Calculated properties

With DFT (r2SCAN), we obtain for LiSc2BiO6 [R3] (R3 order with 100% unlike pairs) a cell volume per atom of 12.1 A^3/atom.

With DFT-PBEsol, we obtain for Ti4Mn2Ir4NiPtAl4 [I-42m] a cell volume per atom of 13.5 A^3/atom.

Calculations on α-B2O3 [P3121] (-3% uniaxial strain along [0001]) with DFT-PBEsol yield a cell volume per atom of 8.9 A^3/atom. In experiments on unstrained B2O3 (P3121), the volume is 9.05 Å³/atom (diffraction).

With r²SCAN+D3(BJ), we obtain for trigonal CdAl2SnO6 [P-3m1, trigonal] (-2% biaxial strain in the (0001) plane) a cell volume per atom of 11.5 A^3/atom.